DFT results

Compound; Symmetry; System; experimental value; Theory; Remark; Result
SrYCr₂O₈; I4̄m2; Co replacing Cr (CoCr) (site 2 of 2), substituted fraction x = 1/6; -; HSE06; doubtful: the run may have ended in a false, metastable or unconverged electronic or spin state; "net spin moment of the cell 0.000 μB; largest spin moment on one atom 1.045 μB"
CoNi₄Al₅(100) surface; C2/m; slab thickness = 11.7 Å; -; PET-OMat-S (machine-learned potential); -; surface energy 1.91 J/m²
Ta₃Te₂Se₄; Cm; -; -; rVV10; -; energy of formation -0.57 eV per atom
SiO₂; P1̄; Pt replacing Si (PtSi) (site 1 of 2), substituted fraction x = 1/12; undoped SiO2 (amorphous, fused silica): band gap 8.9 eV; MS0; -; "computed widest gap near the Fermi level 2.125 eV; computed gap between filled and empty levels 0.783 eV"
Ba2PbB6O12; R-3; neutral O vacancy (next to 1 B), 42-atom cell, from the pure elements; -; r²SCAN+rVV10; -; defect formation energy 6.24 eV
SrMgZn; P4/nmm; -; -; LDA; -; computed band gap 0.00 eV
ordered AlP₀.₆As₀.₄; -; thin film exposing the (010) face, parent-cubic {110} orientation, thickness of about 8 Å, with replacement of the outermost arsenic by nitrogen; -; PBEsol; -; computed smallest direct gap 1.412 eV
ordered PbCdSn₂Te₀.₅S₃.₅; Cm; -; -; LDA; doubtful: it includes the strain energy of another functional's geometry; energy of formation -0.57 eV per atom
Ti₆CoCu₅; C2/m; -; -; r2SCAN; "doubtful; without LO-TO splitting"; top optical phonon 273 cm⁻¹
ordered SrTe₂.₅Se₀.₅; Cmm2; -; -; AM05; -; energy of formation -0.85 eV per atom
TiPt; Pnma; -; -; PET-OMAD-S (machine-learned potential); -; energy of formation -0.95 eV per atom
wolframite-type ScTaO₄; -; Y replacing Sc (YSc), substituted fraction x = 1/4; -; HSE06; -; "computed widest gap near the Fermi level 5.820 eV; computed gap between filled and empty levels 5.820 eV"
majindeite (Mg₂Mo₃O₈); -; Si replacing Mg (SiMg) (4-fold site), substituted fraction x = 1/4; -; LAK; doubtful: it includes the strain energy of another functional's geometry; substitution energy 1.07 eV
AcOH(101̄0) surface; R3̄m; slab thickness = 3.6 Å; -; r2SCAN; -; computed smallest direct gap 3.212 eV
ordered InP₀.₇₅As₀.₂₅; P3m1; -; -; PBEsol; -; energy of formation -0.19 eV per atom
HfTa₃C₂; P6₃/mmc; neutral vacancy on the Hf sublattice (VHf), vs. pure elements, 48 atoms/cell; -; optPBE-vdW; doubtful: it includes the strain energy of another functional's geometry; defect formation energy 2.71 eV
Ta₃WO₆; R3; -; -; SCAN+rVV10; doubtful: the cells may differ in a second way, such as a distortion that only some of them made, so their differences needn't come from the stated change; density of states within about 0.4 eV of the Fermi level 0.517 states/eV per atom
ordered Mg₀.₅Cd₁.₅Cu₃Ga; P3m1; -; -; SevenNet-l3i5 (machine-learned potential); -; "transverse speed of sound in a polycrystal 1.716 km/s; elastic Debye temperature 233.1 K"
ordered Hg₀.₅Zn₀.₅S₀.₅Se₀.₅; Pm; neutral S on the Se site (SSe) (next to 3 Hg and 1 Zn), simulation box of 32 atoms; -; HSE06; -; "computed widest gap near the Fermi level 1.061 eV; computed gap between filled and empty levels 1.061 eV"
WMoCuAl₉; P312; -; -; PBEsol; -; density of states within about 0.4 eV of the Fermi level 0.478 states/eV per atom
CuBS₂; I4̄2d; -; band gap 3.61 eV (powder, UV-Vis diffuse reflectance); DD-r²SCANH; -; "computed widest gap near the Fermi level 2.826 eV; computed gap between filled and empty levels 2.826 eV"
EuFCl; P4/nmm; (100) surface, 10.1 Å film; -; PBEsol; -; net moment 2.33 μB per atom
Ti₃TaRu₂(110) surface; P4/mmm; slab thickness = 6.5 Å; -; SOGGA; doubtful: it includes the strain energy of another functional's geometry; surface energy 2.73 J/m²
Co₃Pt₅; Cmmm; neutral vacancy on the Co sublattice (VCo) (next to 2 Co and 10 Pt), 32-atom simulation cell, Co-rich chemical potentials; -; PBEsol; -; defect formation energy 1.14 eV
VHfNbC₃(112̄0) surface; P3m1; slab thickness = 7.8 Å; -; HSE12s; -; computed band gap 0.00 eV
P₂Se₃; C2/m; -; -; HSE06+D3; -; mean distance from P to its 3 nearest neighbours 2.384 Å
PdAgO₂; C2/m; -; -; HSE06; -; volume 13.9 Å³ per atom
Mg3Pb3P2TeO14; P321; Si substituting for P, 1 in 4; -; WC; -; "net spin moment of the cell 0.917 μB; largest spin moment on one atom 0.085 μB"
BaVS3; Cmc21; (010) surface, 17.1 Å film; -; PBEsol; -; net moment 0.09 μB per atom
tetragonal HgMgTe4Zn2; No. 82; B-for-Zn substitution (site 1 of 2), 1 out of 8; -; HSE06; doubtful; substitution energy 3.61 eV
TaWMo₂C₄; P3m1; N replacing C (NC) (next to 3 Ta and 3 W), substituted fraction x = 1/16; -; r2SCAN; -; density of states within about 0.4 eV of the Fermi level 0.295 states/eV per atom
Ru₂CoNi₃(112̄0) surface; P3m1; slab thickness = 5.2 Å; -; HSE06; doubtful: it includes the strain energy of another functional's geometry; surface energy 2.30 J/m²